Computed values

Crystal	Space group	Theory	Remark	Result	observed
NaAlSiS4	#82	PBEsol	-	calculated VBM–CBM gap 3.53 eV	-
YBi2O4Br	P4/mmm	r2SCAN	-	r2SCAN starting-point direct band gap 2.14 eV	-
sodium plumbate	#12	r2SCAN	-	Fröhlich coupling constant for electrons 1.42; binding energy of the large electron polaron 83.8 meV; Fröhlich coupling constant for holes 6.51; average LO phonon energy 58 meV; optical dielectric constant entering the Fröhlich polaron model 3.99; static dielectric constant used in the polaron calculation 10.9	-
corundum-type indium sesquioxide	#167	r2SCAN	without LO-TO splitting	highest Γ-point phonon frequency 611 cm-1	highest zone-centre phonon = 590.3 cm⁻¹ (powder, room-temperature Raman scattering)